Zn3Sb4O6F6 (I-43m): theory against experiment

Volume. Calculations give 14.57 Å³/atom with HSE06 and 14.33 Å³/atom with r2SCAN. In the lab it is 14.14 Å³/atom (293 K, diffraction).